DFT results

compound & space group & system & experiment & theory & remark & result \\
\hline
K2O & Pnma & - & K2O (Fm-3m): volume 22.22 Å³/atom (diffraction) & r²SCAN+rVV10 & - & mean atomic volume 19 Å^3/atom \\
tetragonal Ti$_{2}$Cu & I4/mmm, #139 & - & - & DFT-r2SCAN & - & calculated band gap E$_{g}$ 0.0 eV \\
orthorhombic PdAsS & Pca2$_{1}$, #29 & - & PdAsS (P213): volume 17.56 Å³/atom (diffraction) & DFT-PBEsol & - & mean atomic volume 17 Å^3/atom \\
Y2Ti2O7 & P21 & - & - & DFT-r2SCAN & - & formation energy with respect to competing phases -19 meV per atom \\
cubic Mg$_{2}$OsH$_{6}$ & Fm$\bar{3}$m, #225 & - & - & DFT-r2SCAN & - & E$_{form}$ -0.4 eV/atom \\
tetragonal Ho$_{2}$Ge$_{2}$O$_{7}$ & P4$_{1}$2$_{1}$2, #92 & - & - & DFT-HSE06 & 4f levels left out & calculated smallest direct gap 5.78 eV \\
monoclinic ordered As$_{2}$Te$_{1.5}$S$_{1.5}$ & P2$_{1}$, #4 & - & - & DFT-r2SCAN & without LO-TO splitting & ω$_{max}$(Γ) 369 1/cm \\
hexagonal ZrCuSi & P6$_{3}$/mmc, #194 & wavelength: 633, thickness: 10 & - & DFT-PBEsol & - & smallest principal plasma frequency ħω_p 3.72 eV; ratio of the second-largest to the largest principal plasma energy 0.71; R(633 nm) 51 %; LSPR quality factor −ε′/ε″ (λ = 633 nm) 0.00; L* 74; redness (a*) 3 \\
tetragonal RbNaNb$_{2}$O$_{6}$ & P4mm, #99 & - & - & DFT-PBEsol & - & magnetic moment 0.0 μB/atom \\
tetragonal Na$_{2}$CdSn & P4/nmm, #129 & - & - & r²SCAN+rVV10 & - & magnetic moment 0.0 μB/atom \\
trigonal NaSrAu$_{2}$P$_{2}$ & P$\bar{3}$m1, #164 & - & - & DFT-PBEsol & - & magnetic moment 0.0 μB/atom \\
monoclinic MgP$_{4}$ & P2$_{1}$/c, #14 & - & - & G0W0@r²SCAN & - & G0W0-corrected r2SCAN minimum direct band gap 1.46 eV; E$_{g}$,dir − E$_{g}$ (G0W0 on r2SCAN) 0.13 eV \\
orthorhombic ReFeP & Pnma, #62 & - & - & r²SCAN+rVV10 & - & LSPR quality factor −ε′/ε″ (λ = 633 nm) 0.00; R(633 nm) 61 % \\
rhombohedral La$_{2}$MgIr$_{3}$ & R$\bar{3}$m, #166 & - & - & DFT-PBE & - & E$_{form}$ -0.6 eV/atom \\
monoclinic TaSb$_{2}$ & C2/m, #12 & - & - & DFT-PBE & - & crystallographic density D$_{x}$ 10.21 g/cm3; formation energy with respect to competing phases -44 meV per atom; cohesive energy per atom 4.65 eV/atom; Fermi-level density of states 0.13 per eV per atom \\
rhombohedral Li$_{2}$VSbO$_{6}$ & R3, #146 & - & - & DFT-HSE06 & - & calculated band gap E$_{g}$ 3.2 eV \\
K4OBr2 & I4/mmm & - & - & optB86b-vdW & - & E$_{form}$ -1.6 eV/atom \\
cubic NbMo$_{3}$Re$_{4}$ & Im$\bar{3}$m, #229 & - & - & DFT-r2SCAN & - & mean atomic volume 15 Å^3/atom \\
monoclinic Ag$_{2}$MgHfS$_{4}$ & P2/m, #10 & - & - & r²SCAN+rVV10 & - & mean atomic volume 19 Å^3/atom \\
tetragonal ordered TlI$_{0.5}$Cl$_{0.5}$ & P4/mmm, #123 & - & - & a fit to the RPA's screening (on r²SCAN's bands) & - & inverse screening length 1.19 Å⁻¹ \\
rhombohedral CeYbN$_{2}$ & R$\bar{3}$m, #166 & - & - & DFT-r2SCAN & - & E$_{form}$ -1.7 eV/atom \\
hexagonal Ca$_{2}$Pt$_{4}$Zn$_{3}$Al$_{3}$ & P6/mmm, #191 & - & - & r²SCAN+rVV10 & - & mean atomic volume 17 Å^3/atom \\
orthorhombic HfCoGe & Pnma, #62 & - & - & DFT-r2SCAN & - & crystallographic density D$_{x}$ 11.35 g/cm3; formation energy with respect to competing phases -75 meV per atom; cohesive energy per atom 5.62 eV/atom; Fermi-level density of states 0.41 per eV per atom \\
Li2CdTiO4 & I-42m & - & - & DFT-r2SCAN & - & largest squared coupling factor of the longitudinal thickness mode 4.0 %; maximum longitudinal piezoelectric coefficient d$_{33}$ 7.5 pC/N; maximum longitudinal piezoelectric constant e$_{33}$ 0.67 C m⁻²; largest thin-film transverse piezoelectric coefficient e31,f 0.87 C m⁻²; maximum piezoelectric voltage constant g$_{33}$ 91.3 mV m/N; highest thin-film figure of merit for energy harvesting (e31,f²/ε) 10.9 GPa \\